First-principles data

1. Au1 Cs1 Se2 Zn1 in Cmme, orthorhombic, +2.25% shear strain between [001] and [100]: r2SCAN min. optical phonon freq. at Γ (imag. as negative) 40.84 1/cm, mean electronic dielectric constant ε_∞ 5.323, mean long-wavelength refractive index 2.307
2. ordered Mg0.875Cd0.125O in R-3m, rhombohedral: r2SCAN average volume per atom 9.7 Å3/atom
3. Cd5 O6 Zn1 in P-4m2, tetragonal: PBEsol0 average volume per atom 18.4 Å3/atom
4. SrMgAu2Si2 in P-3m1, on the lattice of SrMgCu2Si2: r2SCAN average DOS within approximately ±0.2 eV of the Fermi level 0.336 states/eV per atom
5. Bi2 O1 Te2 in C2/m, monoclinic: rVV10 average volume per atom 30.3 Å3/atom
6. Hf1 Nb1 Zn2 in Fm-3m, cubic: PET-OMAD-S (machine-learned potential) (remark: doubtful: the cell is unstable against strain in DFT) elastic constant C11 129.7 GPa, elastic constant C12 139.8 GPa, elastic constant C44 74.52 GPa
7. Ru3 Ta1 Ti1 in Cmcm, orthorhombic: MS-PBEl average volume per atom 15.0 Å3/atom
8. ordered Hf0.5Ti0.5Cu2Al in P-6m2, hexagonal: PBEsol average volume per atom 14.2 Å3/atom
9. Br2 I1 La1 in Cmc2_1, orthorhombic: r2SCAN+D3(BJ) average volume per atom 34.7 Å3/atom
10. Br2 Cl4 Cs2 Pb1 in I4/mmm, tetragonal, on the lattice of Cs2GeCl4Br2: r2SCAN min. optical phonon freq. at Γ (imag. as negative) 39.69 1/cm
11. C2 Si1 Ti1 in P-4m2, tetragonal, +2.4% uniaxial strain along [100]: HSE06 calculated minimum direct energy gap 1.764 eV
12. Cu1 Mn1 Ni2 in C2/c, monoclinic: PBEsol+SOC (remark: not the ground state) net magnetization 1.11 Bohr magnetons per atom
13. As1 Bi1 Sr2 Zn1 in P2_1/m, monoclinic: optB88-vdW (remark: doubtful: it includes the strain energy of another functional's geometry) E_form -0.93 eV/atom
14. B1 Ga3 P4 in P-4m2, tetragonal: MS0 calculated E_gap 1.32 eV
15. Ti5Ir in P4/mmm: r2SCAN E_form -0.34 eV/atom
16. F6 Pb1 Pd1 in R-3, rhombohedral: PBEsol min. optical phonon freq. at Γ (imag. as negative) 87.41 1/cm, mean electronic dielectric constant ε_∞ 3.940, mean long-wavelength refractive index 1.985
17. hexagonal GeSb4Te7, -0.75% uniaxial strain along [11-20]: r2SCAN+SOC (remark: doubtful: the gap is so narrow that the bands may be crossed or inverted) calculated minimum direct energy gap 0.019 eV
18. 2H-WSe2: rVV10 min. optical phonon freq. at Γ (imag. as negative) 20.92 1/cm, orientation-averaged phonon thermal conductivity at room temperature 30.99 W m-1 K-1, in-plane (⊥ c) lattice thermal conductivity at room temperature 45.07 W m-1 K-1, isotopically pure lattice thermal conductivity κ_pure at room temperature, averaged over x, y and z 33.11 W m-1 K-1; vs experiment: thermal conductivity = 40 W/(m K) (in the basal plane, 295 K, time-domain thermoreflectance)
19. LaTa2Ru3 in P4/mmm: PET-OMat-S (machine-learned potential) maximum phonon frequency at Γ (simulation cell) 220.3 1/cm
20. In3 S5 Sc2 Te1 Y1 in Cm, monoclinic: HLE17 (remark: doubtful) electron band mass 1.01 m_e
21. Nb1 O4 Sc1 in F-43m, cubic, on the lattice of AlNbO4: vdW-DF3-opt1 min. optical phonon freq. at Γ (imag. as negative) -257.4 1/cm
22. Cd1 Cu2 In2 S2 Se3 in Cm, monoclinic: PET-OMAD-S (machine-learned potential) Hill-averaged shear modulus G_H 20.76 GPa, E_Hill 56.00 GPa, Poisson's ratio (Voigt–Reuss–Hill average) 0.349, polycrystalline longitudinal elastic wave velocity v_l 4.043 km s⁻¹, transverse sound velocity v_t of the polycrystalline aggregate 1.948 km s⁻¹, Debye temperature derived from elastic moduli 228.0 K
23. NaMoIn2F6 in Fm-3m: r2SCAN E_form -2.36 eV/atom
24. Mg2 O1 S1 in Pmmn, orthorhombic, +0.8% biaxial strain in the (001) plane: DD-PBE0 calculated E_gap 4.85 eV